DFT results

crystal & space group & case & method & remark & result & lab value \\
\hline
ordered GaAs0.4Sb0.6 & R3m, no. 160 & biaxial ε∥ = +1.5%, (0001) plane & vdW-DF & - & density of states within about 0.2 eV of the Fermi energy 0.064 states/eV per atom; E_strain 3.922 meV/atom; average in-plane normal stress (+ tensile, − compressive) 1.338 GPa & - \\
Fe3Si2 & R-3m, no. 166 & biaxial ε∥ = -2.25%, (0001) plane & OFR2 & - & density of states within about 0.2 eV of the Fermi energy 0.530 states/eV per atom; near-EF spin polarization -69.64 %; maximum site-projected spin moment 1.693 μ_B; E_strain 20.80 meV/atom; average in-plane normal stress (+ tensile, − compressive) -12.42 GPa & - \\
FeCoNi2B4 & Pm & +3% uniaxial strain along [100] & DFT (r2SCAN) & - & density of states within about 0.2 eV of the Fermi energy 0.425 states/eV per atom; E_strain 7.568 meV/atom; uniaxial tensile stress (negative in compression) 10.03 GPa & - \\
Al5SiTe4 & I4/m, no. 87 & - & DFT-PBEsol & - & density of states within about 0.2 eV of the Fermi energy 0.277 states/eV per atom & - \\
LaSmRh4Si4 & Cmmm & -1% biaxial strain in the (010) plane & DFT-PBEsol & - & density of states within about 0.2 eV of the Fermi energy 1.249 states/eV per atom; near-EF spin polarization 65.87 %; average in-plane normal stress (+ tensile, − compressive) -2.865 GPa & - \\
IrFe5 & Cmmm, no. 65 & - & DFT-PBEsol & - & density of states within about 0.2 eV of the Fermi energy 0.919 states/eV per atom; near-EF spin polarization 21.42 %; maximum site-projected spin moment 2.493 μ_B & - \\
CuMo2Al3 & P4/mmm, no. 123 & +2% biaxial strain parallel to (001), zero out-of-plane strain & DFT (r2SCAN) & - & density of states within about 0.2 eV of the Fermi energy 0.522 states/eV per atom; E_strain 11.53 meV/atom; average in-plane normal stress (+ tensile, − compressive) 5.924 GPa & - \\
Sn4InNi2Au & P-3m1, no. 164 & - & hybrid DFT (HSE06) & - & density of states within about 0.2 eV of the Fermi energy 0.356 states/eV per atom & - \\
V3Se2Te4 & P3m1, no. 156 & - & PBEsol+SOC & - & density of states within about 0.2 eV of the Fermi energy 0.576 states/eV per atom; maximum site-projected spin moment 0.922 μ_B; maximum absolute local orbital moment 0.016 μ_B & - \\
Nb3CN2 & Immm, no. 71 & +4.5% [010]/[001] shear strain & DFT (r2SCAN) & - & density of states within about 0.2 eV of the Fermi energy 0.368 states/eV per atom; E_strain 9.864 meV/atom; stress in shear 6.221 GPa & - \\
δ-Ni2Al3 & P-3m1, no. 164 & - & DFT (r2SCAN) & - & density of states within about 0.2 eV of the Fermi energy 0.239 states/eV per atom & - \\
W3TaC2N2 & Cm, no. 8 & - & DFT (r2SCAN) & - & density of states within about 0.2 eV of the Fermi energy 0.211 states/eV per atom & - \\
Y3Mg2 & P4/mmm, no. 123 & pressure: 6 GPa & hybrid DFT (HSE06) & - & density of states within about 0.2 eV of the Fermi energy 0.803 states/eV per atom & - \\
Ru7Ag & Fmm2 & on the lattice of Co7Ag & DFT (r2SCAN) & - & density of states within about 0.2 eV of the Fermi energy 0.786 states/eV per atom & - \\
AgMg2BaSi & I4mm, no. 107 & +3% biaxial strain parallel to (001), zero out-of-plane strain & DFT-PBEsol & doubtful: the average over energy may be far from the value at the Fermi level itself, and can even change the other way & density of states within about 0.2 eV of the Fermi energy 0.451 states/eV per atom & - \\
InHf2P & P63/mmc, no. 194 & biaxial ε∥ = +1.5%, (0001) plane & SCAN & - & density of states within about 0.2 eV of the Fermi energy 0.301 states/eV per atom & - \\
ordered CdS0.6Se0.2Te0.2 & R3m, no. 160 & pressure: 8 GPa & DFT (r2SCAN) & - & density of states within about 0.2 eV of the Fermi energy 0.101 states/eV per atom & - \\
orthorhombic NiSi & Pnma, no. 62 & +5.4% [001]/[100] shear strain & HSEsol & - & density of states within about 0.2 eV of the Fermi energy 0.186 states/eV per atom & - \\
CdSe & Fm-3m, no. 225 & under uniaxial strain of +0.75% in the [001] direction & OFR2 & - & density of states within about 0.2 eV of the Fermi energy 0.264 states/eV per atom; mean Fermi speed 3.560 10⁵ m/s; E_strain 0.255 meV/atom; uniaxial tensile stress (negative in compression) 0.740 GPa & - \\
Ti3CrC2N2 & P3m1, no. 156 & - & HISS+SOC & - & density of states within about 0.2 eV of the Fermi energy 0.201 states/eV per atom & - \\
PtPd2Ti3Ge2Si & Amm2, no. 38 & under uniaxial strain of +3% in the [001] direction & OFR2 & - & density of states within about 0.2 eV of the Fermi energy 0.480 states/eV per atom & - \\
Cu3AuPd & C2/c, no. 15 & - & DFT (LDA) & - & density of states within about 0.2 eV of the Fermi energy 0.301 states/eV per atom & - \\
WSb2 & I4/mcm, no. 140 & - & SCAN & - & density of states within about 0.2 eV of the Fermi energy 0.638 states/eV per atom & - \\
Ba2RuCdN & P4/mmm & - & hybrid DFT (HSE06) & - & density of states within about 0.2 eV of the Fermi energy 0.486 states/eV per atom; Voigt–Reuss–Hill shear modulus 29.64 GPa; Hill-averaged Young's modulus 75.86 GPa; elastic stiffness constant C11 92.54 GPa; elastic stiffness constant C12 11.52 GPa; elastic stiffness constant C13 27.07 GPa & - \\
Ni3Ti3Si2Ge & P-6, no. 174 & at the lattice parameters of Ti3Pd3Si2Ge & MGGAC & - & density of states within about 0.2 eV of the Fermi energy 0.615 states/eV per atom & - \\
AlPt2 & P63/mmc, no. 194 & - & DFT (r2SCAN) & - & density of states within about 0.2 eV of the Fermi energy 0.293 states/eV per atom & - \\
MnTe2 & R-3m, no. 166 & - & TM & - & density of states within about 0.2 eV of the Fermi energy 0.536 states/eV per atom; near-EF spin polarization 28.31 %; maximum site-projected spin moment 3.174 μ_B & MnTe2 (cubic, Pa-3): ordered moment 5 μB (for Mn, 4.2 K) \\
L12 Fe3Ge & - & biaxial ε∥ = +2%, (001) plane & DFT (LDA) & - & density of states within about 0.2 eV of the Fermi energy 0.945 states/eV per atom; mean Fermi speed 2.096 10⁵ m/s; near-EF spin polarization -66.92 %; maximum site-projected spin moment 2.247 μ_B & unstrained Fe3Ge (Pm-3m): ordered moment 2.2 μB (for Fe, by magnetisation measurements) \\
YScIn6 & P4/mmm & - & DFT (r2SCAN) & - & density of states within about 0.2 eV of the Fermi energy 0.429 states/eV per atom & - \\
InVHf2 & P4/mmm, no. 123 & biaxial ε∥ = +1%, (001) plane & r²SCAN+rVV10 & - & density of states within about 0.2 eV of the Fermi energy 1.006 states/eV per atom; mean Fermi speed 2.923 10⁵ m/s; E_strain 1.684 meV/atom; average in-plane normal stress (+ tensile, − compressive) 1.392 GPa & - \\
Cr3W4 & R-3m, no. 166 & - & DFT-PBEsol & - & density of states within about 0.2 eV of the Fermi energy 0.642 states/eV per atom; Voigt–Reuss–Hill shear modulus 133.8 GPa; Hill-averaged Young's modulus 348.7 GPa; elastic stiffness constant C11 460.2 GPa; elastic stiffness constant C12 205.3 GPa; elastic stiffness constant C13 215.7 GPa & - \\
AuPd2Mn & Fm-3m, no. 225 & - & PBEsol+SOC & - & density of states within about 0.2 eV of the Fermi energy 0.282 states/eV per atom; maximum site-projected spin moment 3.980 μ_B; maximum absolute local orbital moment 0.015 μ_B & - \\